Computed values

Crystal & Space group & Case & Theory & Result & expt. \\
\hline
beta-TiCu$_3$ & - & - & WC & density of states within about 0.4 eV of the Fermi level 0.587 states/eV per atom & - \\
Ti5Pb3 & P63/mcm & +2.4% uniaxial strain along [0001] & rSCAN & density of states within about 0.4 eV of the Fermi level 0.995 states/eV per atom & - \\
MgCr$_5$S$_8$ & #216 & - & PBEsol+SOC & density of states within about 0.4 eV of the Fermi level 0.329 states/eV per atom; largest spin moment on one atom 3.403 μB; largest orbital moment on one atom, in size 0.022 μB & - \\
TaTiPtAl$_3$ & #164 & P-3m1 atomic arrangement with 62% mixed pairs & r²SCAN & density of states within about 0.4 eV of the Fermi level 0.624 states/eV per atom; energy relative to the P63mc order -7.473 meV/atom & - \\
NiCu$_4$ & #84 & - & optB88-vdW & density of states within about 0.4 eV of the Fermi level 0.497 states/eV per atom & - \\
CrWMo$_2$C$_2$N$_2$ & #164 & - & GGA-PBEsol & density of states within about 0.4 eV of the Fermi level 0.360 states/eV per atom & - \\
Zr$_2$PtSiGe & #87 & in the unit cell of Ti$_2$PtSiGe & HSEsol & density of states within about 0.4 eV of the Fermi level 0.295 states/eV per atom & - \\
Mo3RuIrPt & Amm2 & -1.2% uniaxial strain along [001] & r²SCAN & density of states within about 0.4 eV of the Fermi level 0.756 states/eV per atom; uniaxial stress, positive in tension -4.268 GPa & - \\
Hf$_8$Ru$_3$Pt & #123 & - & r²SCAN & density of states within about 0.4 eV of the Fermi level 0.838 states/eV per atom; shear modulus (Hill average) 75.30 GPa; Young's modulus (Hill average) 194.8 GPa; elastic constant C11 285.2 GPa; elastic constant C12 88.93 GPa; elastic constant C13 114.0 GPa & - \\
wolframite-type ferrous tungstate & - & - & r²SCAN & density of states within about 0.4 eV of the Fermi level 0.407 states/eV per atom; spin polarisation near the Fermi level -99.36 %; largest spin moment on one atom 3.706 μB & ordered moment = 4.75 μB (for Fe, 30 K, neutron powder diffraction) \\
Hf2Zr3Se4Te6 & Cm & -3% uniaxial strain along [100] & r2SCAN+D3(BJ) & density of states within about 0.4 eV of the Fermi level 0.207 states/eV per atom; energy relative to the unstrained cell 4.397 meV/atom; uniaxial stress, positive in tension -1.686 GPa & - \\
MgVF$_6$ & #12 & C2/m atomic arrangement with 100% mixed pairs & GGA-PBEsol & density of states within about 0.4 eV of the Fermi level 0.509 states/eV per atom; spin polarisation near the Fermi level 99.80 %; largest spin moment on one atom 0.833 μB & - \\
NbZr$_3$Se$_5$Te$_3$ & #156 & in the unit cell of NbMo$_3$Se$_5$Te$_3$ & HSE06+D3(BJ) & density of states within about 0.4 eV of the Fermi level 0.570 states/eV per atom & - \\
ordered Mg$_{0.5}$Zn$_{0.5}$CuO$_2$ & #5 & - & LDA & density of states within about 0.4 eV of the Fermi level 0.483 states/eV per atom; largest spin moment on one atom 0.000 μB & - \\
Ag$_9$Cu$_3$Sn$_4$ & #6 & -4.5% isotropic strain within the (010) plane & GGA-PBEsol & density of states within about 0.4 eV of the Fermi level 0.267 states/eV per atom; mean in-plane stress, positive in tension -7.862 GPa & - \\
Nb6Cr5Ni & Immm & -3.6% uniaxial strain along [001] & r²SCAN & density of states within about 0.4 eV of the Fermi level 0.898 states/eV per atom; energy relative to the unstrained cell 9.087 meV/atom; uniaxial stress, positive in tension -5.817 GPa & - \\
Hf3ZrC2 & C2/m & - & vdW-DF & density of states within about 0.4 eV of the Fermi level 0.551 states/eV per atom & - \\
NiPd$_7$Al$_8$ & #8 & - & r²SCAN & density of states within about 0.4 eV of the Fermi level 0.405 states/eV per atom & - \\
Cu$_2$CdGeTe$_4$ & #1 & - & LDA & density of states within about 0.4 eV of the Fermi level 0.369 states/eV per atom & - \\
Si$_3$NbHf$_2$N$_6$ & #156 & - & TM & density of states within about 0.4 eV of the Fermi level 0.230 states/eV per atom & - \\
Sn$_7$Si$_2$C$_3$ & #156 & - & r²SCAN & density of states within about 0.4 eV of the Fermi level 0.344 states/eV per atom & - \\
TiTaO$_4$ & #36 & - & GGA-PBEsol & density of states within about 0.4 eV of the Fermi level 0.379 states/eV per atom; spin polarisation near the Fermi level 49.63 %; largest spin moment on one atom 0.806 μB & - \\
ordered Ga$_{1.5}$Al$_{1.5}$N$_2$P & #156 & - & r2SCAN-L & density of states within about 0.4 eV of the Fermi level 0.046 states/eV per atom & - \\
Ag$_9$InSn$_2$ & #187 & +1.5% isotropic strain within the (0001) plane & rev-vdW-DF2 & density of states within about 0.4 eV of the Fermi level 0.309 states/eV per atom & - \\